1. Cs2GeCl6 (cesium hexachlorogermanate), (111)-oriented film, ~11 Å thick, outermost Cs replaced by Cu: LDA ionization potential (IP) 6.94 eV
2. alpha-aluminum fluoride, (10-10) surface plane, 4.3 Å slab: PBEsol ionization potential (IP) 9.95 eV
3. rhombohedral Hg2AsI (space group R3m), (11-20) surface plane, 8.9 Å slab: LDA ionization potential (IP) 5.36 eV
4. thortveitite-type magnesium pyroarsenate, (110) surface plane, 10.4 Å slab: PBE ionization potential (IP) 7.63 eV
5. orthorhombic LaSO (space group Cmce), (110) surface plane, 8.2 Å slab: HSE06@PBE ionization potential (IP) 4.37 eV
6. B4 magnesium selenide, (10-10) surface plane, 7.3 Å slab: PBEsol ionization potential (IP) 6.33 eV
7. BiSb5Se2Te7 (space group Cm), sheet, 2 layers: LDA (remark: doubtful) ionization potential (IP) 5.06 eV
8. monoclinic PdSeO3 (palladium selenite) (space group P2_1/m), freestanding sheet, number of layers: 2: LAK ionization potential (IP) 5.46 eV
9. hexagonal SrKCO3F (space group P-6m2), (11-20) surface plane, 5.2 Å slab: r2SCAN+D3(BJ)-ATM ionization potential (IP) 5.51 eV
10. trigonal LiAlS2 (lithium aluminum disulfide) (space group P3m1), (11-20) surface plane, 5.6 Å slab: PBEsol ionization potential (IP) 6.33 eV
11. SnGe4Si (space group P3m1), (11-20) surface, 6.1 Å film, hydrogen-capped: r2SCAN ionization potential (IP) 4.81 eV
12. trigonal InGaAl2O6 (indium gallium aluminum oxide) (space group P-3m1), (10-10) surface plane, 11.0 Å slab: HSE06@PBE ionization potential (IP) 7.18 eV
13. MgO (space group Fm-3m), (001) surface, 4.2 Å film: LDA ionization potential (IP) 5.57 eV; vs experimental value: MgO (Fm-3m): ionisation energy = 6.7 eV (MIES)
14. chalcopyrite lithium gallium selenide, (110) surface plane, 10.4 Å slab: MS2 ionization potential (IP) 6.24 eV
15. monoclinic gallium(III) sulfide, (010) surface plane, 9.6 Å slab: PBEsol ionization potential (IP) 6.22 eV
16. Bi2O2S (space group I4/mmm), (100) surface, 3.8 Å film: PBEsol ionization potential (IP) 5.02 eV
17. monoclinic HfTiSe4 (hafnium titanium selenide) (space group C2/m), freestanding sheet, number of layers: 2: r2SCAN+rVV10 ionization potential (IP) 5.61 eV
18. Pt2Se3Te, sheet: PBEsol (remark: doubtful) ionization potential (IP) 5.00 eV
19. tetragonal LiAlO2 (lithium aluminate) (space group P4_12_12), (001) surface plane, 4.7 Å slab: HSE06@PBE ionization potential (IP) 7.35 eV
20. cubic Cu2O (cuprous oxide) (space group Pn-3m), (111) surface plane, 9.8 Å slab: PBE ionization potential (IP) 4.91 eV; vs experimental value: ionisation energy = 5.78 eV ((111) face, 90 K, 6 eV laser photoemission)
21. rhombohedral Li4SSe (space group R-3m), (11-20) surface plane, 10.4 Å slab: PBE ionization potential (IP) 5.27 eV
22. rhombohedral CaSrSTe (space group R3m), (11-20) surface plane, 8.8 Å slab: PBE ionization potential (IP) 4.39 eV
23. trigonal Zn2Hg2S3Se (space group P3m1), (11-20) surface plane, 10.2 Å slab: PBE ionization potential (IP) 5.70 eV
24. ZrTiO4 (space group P21212), (010) surface, 7.7 Å film: PBE ionization potential (IP) 6.41 eV